We ran r²SCAN on CsLiOsO$_4$ (I-4, No. 82) and found that its atomic volume is 21.3 Å³ per atom.

When Ga5AlP6 (P31m) is calculated with PET-OMat-S+D3(BJ) (machine-learned potential), the atomic volume is 20.2 Å³ per atom.

In the lab, LiO2Cl (P42/ncm) at ambient pressure shows a volume of 14.35 Å³/atom (293 K, diffraction). We ran PET-OMat-S+D3(BJ) (machine-learned potential) on LiO2Cl (Cmcm) (at 3 GPa) and found that its atomic volume is 12.1 Å³ per atom.

We ran MACE-MPA-0 (machine-learned potential) on Nb$_3$CO$_2$ (Amm2, No. 38) (remark: doubtful: it relaxed to a cell whose proportions differ from the given one's by over 8%) and found that its atomic volume is 11.5 Å³ per atom.

We ran LDA on Ti$_3$MgC (Pm-3m, No. 221) and found that its atomic volume is 14.6 Å³ per atom.

When Nb$_3$AsP$_2$ (Fdd2, No. 43) is calculated with GAM, the atomic volume is 15.5 Å³ per atom.

When Pd$_6$Ag$_2$B (Fm-3m, No. 225) is calculated with PBEsol, the atomic volume is 14.3 Å³ per atom.

We ran optB88-vdW on Ca2AlSi (Amm2) and found that its atomic volume is 25.6 Å³ per atom.

When CsRbKNaS$_2$ (Pmm2, No. 25) is calculated with r²SCAN, the atomic volume is 32.3 Å³ per atom.

We ran r2SCAN+SOC on Hf$_4$RhZn (P4/mmm, No. 123) (under biaxial strain of +2% in the (001) plane) and found that its atomic volume is 19.3 Å³ per atom.

When Al$_2$PSb (Pmc2$_1$, No. 26) (under biaxial strain of -1% in the (001) plane) is calculated with PBEsol, the atomic volume is 24.1 Å³ per atom.

We ran BEEF-vdW on GaSb (R-3m) (+2% uniaxial strain along [0001]) and found that its atomic volume is 31.3 Å³ per atom.

When CaSb (P6$_3$/mmc, No. 194) is calculated with r²SCAN, the atomic volume is 32.6 Å³ per atom.

We ran HSE06 on CoNiSn$_4$ (R-3m, No. 166) and found that its atomic volume is 19.4 Å³ per atom.

When RaMgPH (P3m1, No. 156) (under biaxial strain of -0.5% in the (0001) plane) is calculated with r2SCAN+D3(BJ), the atomic volume is 22.3 Å³ per atom.

In experiments on unstrained W (Im-3m), the volume is 15.85 Å³/atom (diffraction). We ran TM on W (-0.5% uniaxial deformation along [111]) and found that its atomic volume is 15.8 Å³ per atom.